How well do first-principles methods describe Sr2FeTaO6 (P21/c)?

### Volume
| source | value | notes |
|---|---|---|
| r²SCAN+U | 12.53 Å³/atom | calculated |
| r2SCAN meta-GGA | 12.51 Å³/atom | calculated |
| measured | 12.57 Å³/atom | diffraction |